First-principles data

K2Hg3Se4 (C222) was studied in hybrid DFT (HSE06), where its calculated band gap equals 0.97 eV.
Within r2SCAN+rVV10, Sn2SbSe2I3 (Cmc2_1) is found to have a density ρ of 5.63 g/cc, a signed distance to the hull of all other phases (positive above) of 15 meV/atom and an E_coh of 2.87 eV/atom.
Gd(NH2)3 (R-3c) was studied in r2SCAN+rVV10, where its density ρ equals 3.74 g/cc, its signed distance to the hull of all other phases (positive above) equals 4 meV/atom and its E_coh equals 3.93 eV/atom.
Rb2KTlTe4 (P-6m2) was studied in hybrid DFT (HSE06), where its calculated band gap equals 1.42 eV.
Within r2SCAN+rVV10, NiVCl6 (R-3) is found to have a density ρ of 3.35 g/cc, a signed distance to the hull of all other phases (positive above) of 75 meV/atom and an E_coh of 3.48 eV/atom.
TlMn2ScSe4 (P-3m1) was studied in DFT (r2SCAN), where its ΔE_f equals -1.18 eV/atom.
Within PBE+U, Fe2O(PO4) (C2/c) is found to have a mean atomic volume of 11.6 Å³/atom. In the lab, Fe2O(PO4) (C2/c) shows a volume of 11.10 Å³/atom (diffraction).
Rb7Ni2F11 (I4/mmm) was studied in r2SCAN+U, where its highest magnetic moment on any atom equals 1.74 μB, its saturation magnetisation μ_0M_s equals 0.00 T and its energetic preference for ferromagnetism over the lowest-lying alternative ordering equals -55 meV per magnetic atom.
Within r2SCAN+U, Cr2O3 (Immm) is found to have a density ρ of 4.93 g/cc and a signed distance to the hull of all other phases (positive above) of 64 meV/atom. In the lab, Cr2O3 (corundum, R-3c) shows a density of 5.21 g/cm³.
Within r2SCAN+rVV10, α-Na2IrO3 is found to have a density ρ of 7.13 g/cc, a signed distance to the hull of all other phases (positive above) of 10 meV/atom, an E_coh of 4.47 eV/atom and a D(E_F) of 0.14 per eV per atom.
Within DFT (r2SCAN), BaCoS2 (P2_1/m) is found to have a highest magnetic moment on any atom of 2.22 μB, a saturation magnetisation μ_0M_s of 0.00 T and an energetic preference for ferromagnetism over the lowest-lying alternative ordering of -133 meV per magnetic atom. In the lab, BaCoS2 (P4/nmm) shows an ordered moment of 3 μB (for Co, roughly, by neutron diffraction, on a powder).
MnB2O4 (I-42d) was studied in constrained RPA (on PBEsol's bands without spin), where its Hubbard parameter U of the frontier d bands in the constrained random-phase approximation equals 4.6 eV, its on-site exchange interaction J of the frontier d bands in the constrained random-phase approximation equals 0.54 eV, its cRPA U/W ratio of the frontier d bands equals 2.84 and its energy cost of moving an electron between two ions divided by the hopping broadening of its orbitals equals 8.42.
TiVP (P-62m) was studied in DFT (r2SCAN), where its highest magnetic moment on any atom equals 1.15 μB, its saturation magnetisation μ_0M_s equals 0.35 T, its spin polarization ratio at the Fermi energy (absolute value) equals 9 % and its energetic preference for ferromagnetism over the lowest-lying alternative ordering equals 48 meV per magnetic atom.
Within DFT (r2SCAN), EuBe2P2 (P-3m1) is found to have a ΔE_f of -0.85 eV/atom.
K6AgO2Cl (P4/mmm) was studied in hybrid DFT (HSE06), where its calculated band gap equals 1.84 eV.
Ruddlesden–Popper Li2La2Ti3O10 was studied in DFT (PBEsol), where its density ρ equals 5.12 g/cc.
Within hybrid DFT (HSE06), Sc2O3 (P-3m1) is found to have a mean atomic volume of 10.9 Å³/atom. Experimentally, Sc2O3 (Ia-3) has a volume of 11.89 Å³/atom (296 K, diffraction).
Ba2SbBr (R-3m) was studied in r2SCAN+rVV10, where its magnetic moment per atom equals 0.00 Bohr magnetons per atom.
Within DFT (r2SCAN), WFe4NiAl4 (R-3m) is found to have a highest magnetic moment on any atom of 0.93 μB, a saturation magnetisation μ_0M_s of 0.00 T, a spin polarization ratio at the Fermi energy (absolute value) of 0.0 % and an energetic preference for ferromagnetism over the lowest-lying alternative ordering of -9 meV per magnetic atom.
Within hybrid DFT (HSE06), tetragonal BaC2 (I4/mmm) is found to have a calculated band gap of 2.87 eV.
NiAlCrO4 (P2_1) was studied in r2SCAN+U, where its ΔE_f equals -2.39 eV/atom.
NaSiBO4 (I-4) was studied in DFT (r2SCAN), where its ΔE_f equals -2.67 eV/atom.
Within DFT (PBE), orthorhombic PrNiO3 is found to have a ΔE_f of -2.07 eV/atom.
Within HSEsol, RaAl2Se4 (C222) is found to have a ΔE_f of -1.37 eV/atom.